Ru5GeSi2 [No. 10] (-2% biaxial strain in the (100) plane) was studied in DFT (PBE) (remark: doubtful: the average over energy may be far from the value at the Fermi level itself, and can even change the other way), where its average DOS within approximately ±0.4 eV of the Fermi level equals 0.745 states/eV per atom. Within rSCAN, the lutetium cobalt ruthenium boride Lu2CoRu5B4 [No. 65] is found to have a volume of 12.5 Å³/atom. wurtzite zinc sulphide [No. 186] (+3% uniaxial strain along [1-100], other dimensions held) was studied in GLLB-SC, where its CBM effective mass equals 0.19 m_e. In the lab, unstrained ZnS (P63mc) shows an electron mass of 0.28 m_e (experimental value quoted from Madelung's 1992 compilation). the zirconium molybdenum nitride ZrMoN2 [No. 164] was studied in r2SCAN+rVV10, where its computed energy gap equals 0.00 eV. Within PBE0, SnSiO4 [C2] (on the lattice of GeSiO4) is found to have a computed minimum direct band gap of 5.084 eV. the yttrium indium nitride YInN2 [No. 166] was studied in DFT (PBEsol), where its static εr equals 36.3. the Co-Au-In compound CoAuIn2 [No. 65] was studied in PET-OMat-S (machine-learned potential), where its volume equals 20.4 Å³/atom. perovskite cesium cadmium fluoride was studied in DFT-LDA, where its CBM effective mass equals 0.39 m_e. Within PET-OMat-S (machine-learned potential), the Hf-Ta-Fe compound HfTaFe4 [No. 186] (+0.75% biaxial strain in the (0001) plane) is found to have an energy relative to the unstrained structure of 0.936 meV/atom and an average of the two in-plane principal stresses (tension taken as positive) of 1.501 GPa. Within rev-vdW-DF2, the hafnium zirconium titanium nitride Hf2ZrTi3N6 [No. 8] (+2% biaxial strain in the (001) plane) is found to have an average DOS within approximately ±0.4 eV of the Fermi level of 0.381 states/eV per atom, an energy relative to the unstrained structure of 12.88 meV/atom and an average of the two in-plane principal stresses (tension taken as positive) of 9.379 GPa. Within DFT (PBEsol), the Ga-Zn compound GaZn [No. 187] is found to have a volume of 16.2 Å³/atom. Within revTPSS, GaBP2 [No. 160] is found to have a directionally averaged hole effective mass (harmonic mean) of 0.263 m_e. CuAu-I Al0.5In0.5As was studied in DFT (PBE), where its volume equals 26.6 Å³/atom. the magnesium titanium sulfide MgTiS3 [No. 1] (+2.25% shear strain between [100] and [010]) was studied in hybrid DFT (HSE06) (remark: doubtful: the differences between the cells may be largely numerical noise or rounding), where its computed minimum direct band gap equals 0.959 eV. the Ti-Nb-Co compound Ti3NbCo8 [No. 160] (-1.5% biaxial strain in the (11-20) plane) was studied in MACE-MPA-0 (machine-learned potential), where its volume equals 12.4 Å³/atom. Within PET-OMat-S (machine-learned potential), the platinum palladium silicide PtPdSi [No. 216] is found to have a shear modulus (VRH average) of 35.23 GPa, a Hill-averaged Young's modulus of 98.95 GPa, a C11 of 207.1 GPa, a C12 of 155.1 GPa, a C44 of 43.22 GPa and a VRH Poisson's ratio of 0.404. Within DFT (PBEsol), a sheet of GeBi2Te4 (+2% biaxial strain in its plane) (remark: without LO-TO splitting) is found to have a highest phonon wavenumber at q = 0 (without LO–TO splitting) of 149 cm^-1. the lead titanium tin oxide Pb2TiSnO6 [No. 25] was studied in PBEsol+U, where its computed minimum direct band gap equals 1.850 eV. An atomically thin sheet of zinc thioaluminate (ZnAl2S4) was studied in DFT (PBEsol), where its average in-plane Young's modulus Y2D equals 116.5 N/m. Within RPBE, ordered Cd0.5Hg0.5Te [No. 187] (at 2 GPa) (remark: doubtful) is found to have an average DOS within approximately ±0.2 eV of the Fermi level of 0.235 states/eV per atom. Within PET-MAD-S 1.6 (machine-learned potential), Na2InBC2 [P-6m2] (remark: without LO-TO splitting) is found to have a highest phonon wavenumber at q = 0 (without LO–TO splitting) of 829 cm^-1. the rubidium phosphide Rb2P3 [No. 69] was studied in DFT (PBE), where its D_calc equals 2.645 g/cc, its average nearest-neighbour interatomic distance equals 2.722 Å, its unit cell dimension a equals 9.091 Å, its b-axis lattice constant equals 9.792 Å, its length of lattice vector c equals 14.88 Å and its P-site bond length averaged over the 2 nearest neighbours equals 2.176 Å. Measurements on Rb2P3 (Fmmm) find a = 9.01, b = 9.641, c = 14.629 Å (diffraction, on the paper's own axes). rhombohedral perovskite mercury titanate [No. 167] (+1% uniaxial strain along [1-100]) was studied in DFT (PBEsol), where its unit cell dimension a equals 5.411 Å, its length of lattice vector c equals 13.58 Å, its D_calc equals 8.635 g/cc, its average nearest-neighbour interatomic distance equals 2.026 Å, its shortest O–neighbor distance in the first coordination shell equals 1.971 Å and its maximum first-shell bond length around oxygen equals 1.983 Å. As measured, unstrained HgTiO3 (R-3c) has a = 5.378, c = 13.604 Å (X-ray diffraction). the barium titanium tin oxide Ba2TiSnO6 [No. 99] (-1% biaxial strain in the (001) plane) was studied in rigid-ion Morse (force field) (remark: doubtful), where its energy relative to the unstrained structure equals 2.271 meV/atom and its average of the two in-plane principal stresses (tension taken as positive) equals -2.757 GPa. Within DFT (PBEsol), RbTe2Se6 [No. 166] is found to have a formation energy per atom of -0.05 eV atom⁻¹. the niobium titanium tungsten oxide Nb2TiWO8 [No. 8] (-0.75% uniaxial strain along [001]) was studied in SevenNet-0 (machine-learned potential), where its volume equals 14.0 Å³/atom. Within rev-vdW-DF2, PbZnSSe [No. 156] (-1.5% uniaxial strain along [0001]) (remark: without LO-TO splitting) is found to have a highest phonon wavenumber at q = 0 (without LO–TO splitting) of 237 cm^-1. Within DFT (PBE), the Fe-Co-Ni compound Fe6Co5Ni [No. 47] (-1.6% uniaxial strain along [010]) is found to have a volume of 11.5 Å³/atom. cubic perovskite calcium tin oxide was studied in WC, where its computed energy gap equals 0.99 eV. Measurements on CaSnO3 (Pnma) find an optical gap of 4.44 eV (at an unstated temperature). the barium calcium niobium oxide BaCaNb2O6 [No. 123] (-4.5% biaxial strain in the (001) plane) was studied in PET-OMat-S (machine-learned potential), where its volume equals 12.9 Å³/atom. Within DFT (PBE), Ga2Al3As4Bi [No. 160] is found to have an average DOS within approximately ±0.2 eV of the Fermi level of 0.050 states/eV per atom. strontium cyanamide (SrCN2) [No. 166] (on the lattice of CaCN2) was studied in optB88-vdW (remark: without LO-TO splitting), where its highest phonon wavenumber at q = 0 (without LO–TO splitting) equals 2118 cm^-1.